Simulation summary

At the GGA-PBEsol level, chlorine on the sulfur site in Ni2TlS2 (nickel thallium sulfide) (I4/mmm, tetragonal) (1 in 10) shows an avg. dopant–NN distance (4 neighbors) of 3.073 Å and a volumetric strain based on volume per atom of 3.899 %.
According to r²SCAN, Ni3Te2 (nickel telluride) (P21/m, monoclinic) has an enthalpy of formation of -0.15 eV atom⁻¹.
According to GGA-PBE, boron on the carbon site (site 1 of 2) in HfMoC (hafnium molybdenum carbide) (P31m, trigonal) (1 in 9) (remark: doubtful: it includes the strain energy of another functional's geometry) has a substitution energy E_sub of 0.67 eV.
According to GGA-PBEsol, the (11-20) surface plane of InAlAs2 (indium aluminum arsenide) (P3m1, trigonal) (6.2 Å film) has a VBM depth below vacuum of 5.32 eV.
At the GGA-PBEsol level, Cd substituting for In (site 1 of 2) in InGaP2 (R3m) (1 in 8) shows a substitution energy E_sub of 0.83 eV.
At the r²SCAN level, bismuth on the niobium site (3-fold site) in Ta2NbN3 (tantalum niobium nitride) (P3, trigonal) (1 in 6) shows a density of states N(E) averaged over approximately EF ± 0.4 eV of 0.127 states/eV per atom.
According to vdW-DF-C09, the (100) surface plane of AgIn intermetallic (C2/m, monoclinic) (7.3 Å film) has a surface energy per unit area of 0.80 J m-2.
At the GGA-PBEsol level, an ultrathin sheet of Nb2CS2 shows a density of states N(E) averaged over approximately EF ± 0.4 eV of 0.267 states/eV per atom.
According to GGA-PBEsol, a neutral Cu interstitial in Na2MnCl4 (Pbam) (28-atom cell) has a total spin moment ms of the cell of 19 μB and a maximum local spin moment of 4.175 μB.
At the rSCAN level, Ca8BiSb3O2 (Amm2) (remark: doubtful: it includes the strain energy of another functional's geometry) shows an enthalpy of formation of -1.82 eV atom⁻¹.
At the HSE06@PBE level, the (10-10) surface of AgCl (P63mc) (3.6 Å film) shows a calculated energy band gap of 3.29 eV. In the lab, bulk AgCl (face-centred cubic, Fm-3m) shows a band gap of 3.3 eV.
At the AM05 level, AsP2N5 (Cm) shows a me* of 0.81 m0.
At the GGA-PBEsol level, CdMnTe2 (cadmium manganese telluride) (Cm, monoclinic) shows a lattice parameter a of 7.692 Å, a b-axis lattice constant of 4.509 Å and a unit-cell edge length c of 7.733 Å.
According to GGA-PBE, the (001) surface plane of rock-salt zirconium nitride (4.6 Å film) has a density of states N(E) averaged over approximately EF ± 0.2 eV of 0.492 states/eV per atom.
According to GGA-PBE, the (010) surface plane of Li2GaAlO4 (lithium gallium aluminum oxide) (C2/m, monoclinic) (5.7 Å film) (remark: doubtful: it includes the strain energy of another functional's geometry) has a surface energy per unit area of 1.58 J m-2.
According to GGA-PBE, Hf2CN (P4/mmm, tetragonal) has a calculated density of 13.14 g/cm^3, a mean nearest-neighbour distance of 2.293 Å, an average nearest-neighbor distance around N (CN = 6) of 2.295 Å and an average nearest-neighbor distance around C (CN = 6) of 2.295 Å.
At the GGA-PBE level, the (11-20) surface of Cu2InGaO4 (P-3m1) (8.0 Å film) shows a surface energy per unit area of 0.70 J m-2.
At the GGA-PBE level, CdHgIn2Al2O8 (Pm) (remark: doubtful) shows a directionally averaged hole effective mass (harmonic mean) of 2.852 m0.
At the DFT-LDA level, the (001) surface plane of Pb2SeTe (P-1, triclinic) (14.5 Å film) shows a VBM depth below vacuum of 4.22 eV.
According to DFT-LDA, a slab model of the (11-20) surface of CaPbTe2 (calcium lead telluride) (about 9 Å thick ({110} on the underlying cubic axes)) has an electron affinity of 3.39 eV.
According to SevenNet-0 (machine-learned potential), tungsten dinitride (WN2) (P63/mmc, hexagonal) has an average volume per atom of 9.7 Å^3/atom. Experiment gives WN2 (R-3m) a volume of 13.18 Å³/atom (diffraction).
At the PBE+D3 level, the (10-10) surface plane of Zn2SSe (P63mc, hexagonal) (10.3 Å film) shows an electron affinity of 4.21 eV.
At the r2SCAN+rVV10 level, the (010) surface of Cu2GeSe3 (Cc) (11.9 Å film) (remark: doubtful: it includes the strain energy of another functional's geometry) shows a surface energy per unit area of 0.55 J m-2.
At the r2SCAN+rVV10 level, FeCoB2 (Amm2) shows a net magnetization of 0.28 μB/atom.